cesium thallium silver fluoride CsTlAgF6 [I-4m2, No. 119]
functional: r2SCAN
maximum local moment m_max: 0.54 μB
magnetization: 0.00 T
magnetic energy difference ΔE = E_other − EFM (lowest-energy other order): -16 meV per magnetic atom

radium cobalt oxide Ra3CoO4 [R-3c, No. 167]
functional: r2SCAN
maximum local moment m_max: 2.23 μB
magnetization: 0.22 T
magnetic energy difference ΔE = E_other − EFM (lowest-energy other order): 1.2 meV per magnetic atom

thallium silver copper fluoride Tl2AgCuF6 [Fm-3m, No. 225]
functional: HSE06+D3
maximum local moment m_max: 1.23 μB
magnetization: 0.00 T

Y-Fe-Co-Ni compound YFeCo2Ni2 [Cmmm, No. 65]
functional: r2SCAN
maximum local moment m_max: 2.89 μB
magnetization: 0.93 T
abs(P(EF)): 69 %
magnetic energy difference ΔE = E_other − EFM (lowest-energy other order): 35.7 meV per magnetic atom

niobium manganese boride NbMnB4 [Pbam, No. 55]
functional: r2SCAN
remark: the magnetic order is undecided
maximum local moment m_max: 1.84 μB
magnetization: 0.00 T
abs(P(EF)): 0.0 %
magnetic energy difference ΔE = E_other − EFM (lowest-energy other order): -6 meV per magnetic atom

lanthanum manganese oxide La2MnO4 [I4/mmm, No. 139]
functional: r2SCAN
remark: the magnetic order is undecided
maximum local moment m_max: 3.72 μB
magnetization: 0.00 T
abs(P(EF)): 0.0 %
magnetic energy difference ΔE = E_other − EFM (lowest-energy other order): -1 meV per magnetic atom

manganese mercury sulfide Mn2Hg15S3 [C2/m, No. 12]
functional: r2SCAN+rVV10
maximum local moment m_max: 3.95 μB
magnetization: 0.00 T
abs(P(EF)): 0.0 %
magnetic energy difference ΔE = E_other − EFM (lowest-energy other order): -12 meV per magnetic atom

barium nickel oxide Ba4Ni3O9 [P312, No. 149]
functional: r2SCAN+U
remark: the magnetic order is undecided
maximum local moment m_max: 1.68 μB
magnetization: 0.00 T
magnetic energy difference ΔE = E_other − EFM (lowest-energy other order): 0.0 meV per magnetic atom

magnesium vanadium oxide MgV2O4 [I41/a, No. 88]
functional: r2SCAN+U
maximum local moment m_max: 1.50 μB
magnetization: 0.00 T
magnetic energy difference ΔE = E_other − EFM (lowest-energy other order): -24 meV per magnetic atom
measured: MgV2O4 (tetragonally distorted spinel, I-4m2): ordered moment 0.47 μB (for V, neutron diffraction)

lanthanum iron phosphide LaFe4P2 [P42/mnm, No. 136]
functional: r2SCAN
maximum local moment m_max: 2.78 μB
magnetization: 1.17 T
abs(P(EF)): 65 %
magnetic energy difference ΔE = E_other − EFM (lowest-energy other order): 36 meV per magnetic atom

cesium chromium iron phosphide CsCrFeP2 [I-4m2, No. 119]
functional: PBEsol
remark: the magnetic order is undecided
maximum local moment m_max: 1.58 μB
magnetization: 0.00 T
abs(P(EF)): 0.0 %
magnetic energy difference ΔE = E_other − EFM (lowest-energy other order): -1 meV per magnetic atom

barium vanadium oxide BaV2O4 [P21/m, No. 11]
functional: r2SCAN
maximum local moment m_max: 1.43 μB
magnetization: 0.00 T
magnetic energy difference ΔE = E_other − EFM (lowest-energy other order): -36 meV per magnetic atom

CsMn2F6 [Imma]
functional: PBE+U
maximum local moment m_max: 4.15 μB
magnetization: 0.66 T
magnetic energy difference ΔE = E_other − EFM (lowest-energy other order): 6 meV per magnetic atom

inverse Heusler CoMn2Ge
functional: PBE
maximum local moment m_max: 2.72 μB
magnetization: 0.74 T
abs(P(EF)): 100 %
magnetic energy difference ΔE = E_other − EFM (lowest-energy other order): 16 meV per magnetic atom
measured: saturation moment per atom 0.7475 μB (polycrystal, 5 K, SQUID)

ordered Ba2CuHg0.5Zn0.5O4 [I4/mmm, No. 139]
functional: r2SCAN
maximum local moment m_max: 0.35 μB
magnetization: 0.00 T
magnetic energy difference ΔE = E_other − EFM (lowest-energy other order): -27 meV per magnetic atom

potassium manganese oxide K2MnO2 [Ibam, No. 72]
functional: HSE06
maximum local moment m_max: 3.96 μB
magnetization: 0.00 T
magnetic energy difference ΔE = E_other − EFM (lowest-energy other order): -149 meV per magnetic atom